C4H6N4O8 (P-1): calculated and measured properties

### Volume
| source | value | notes |
|---|---|---|
| r2SCAN+rVV10 | 9.67 Å³/atom | calculated |
| lab | 10.52 Å³/atom | 297 K, diffraction |